Compound & Space group & Case & measured & Functional & Remark & Result \\
\hline
Rb$_2$BeO$_2$ & P2$_1$/c & - & - & r2SCAN & - & shear modulus 10 GPa; Young's modulus 29 GPa \\
CrSn6Ge6Te13 & R3 & (11-20) surface & - & r2SCAN & perhaps lowered by a distortion & surface energy 0.3 J/m² \\
Zr$_3$Pt$_3$Sb$_4$ & I-43d & - & - & r2SCAN & - & volume 21 Å³ per atom \\
RbIrSe$_2$ & R-3m & - & - & DD-r2SCANH with spin-orbit coupling & - & calculated band gap 1.9 eV \\
Ta$_{11}$W$_5$Bi & P4/nmm & - & - & r2SCAN+rVV10 & - & formation energy 0.0 eV per atom \\
Pb$_2$Zr$_6$N$_5$ & R-3m & (0001) face & - & r2SCAN+rVV10 & - & work function 4.7 eV \\
Mg$_6$O$_5$(O$_2$) & P-3m1 & - & - & r2SCAN & - & volume 9 Å³ per atom \\
MnTi$_3$O$_8$ & P-4m2 & - & - & HSE06 & - & volume 11 Å³ per atom \\
LiZr3Cd3TlB4 & P3m1 & - & - & r2SCAN & - & shear modulus 53 GPa; Young's modulus 132 GPa \\
Dy5Os2O12 & C2/m & - & - & r2SCAN & 4f moments left out & net magnetic moment 0.0 μB per atom \\
CuGa$_4$As$_3$Te$_2$ & I-4m2 & - & - & r2SCAN+rVV10 & - & formation energy -0.4 eV per atom \\
ZrTiO$_4$ & I-4m2 & - & ZrTiO4 (alloy, Pbcn): band gap 3.65 eV (diffuse reflectance at room temperature) & HSE06 & - & calculated least direct gap 4.08 eV \\